DFT results

Task: estimate the DFT (PBEsol) result for IrRh₂Ni₂Al₅ intermetallic (P4/mmm).
Answer: volume 12.7 Å3/atom

Q: What does DFT (PBEsol) give for NiAs-type aluminum arsenide (P6₃/mmc)?
A: The volume is 18.1 Å3/atom.
In the lab, AlAs (F-43m) shows a volume of 22.67 Å³/atom (diffraction).

Task: estimate the rev-vdW-DF2 result for Ba3PbO4 (P4mm).
Answer: volume 19.7 Å3/atom

Q: What does PET-MAD-S 1.6 (machine-learned potential) give for LaPdGa₂Al₄ intermetallic (P4/mmm)?
A: The volume is 18.8 Å3/atom.

Q: What does DFT (r2SCAN) give for LaNi₂Ga intermetallic (R3̄m)?
A: The volume is 18.2 Å3/atom.

Task: estimate the PET-OMAD-S (machine-learned potential) result for CaCu₂Al₃ intermetallic (P6/mmm).
Answer: volume 16.7 Å3/atom

Q: What does DFT (PBEsol) give for the barium silver tin germanide Ba₂Ag₄Sn₃Ge (Amm2)?
A: The volume is 25.0 Å3/atom.

Task: estimate the DFT (r2SCAN) result for the calcium carbide Ca₂C₃ (Pnnm).
Answer: volume 17.0 Å3/atom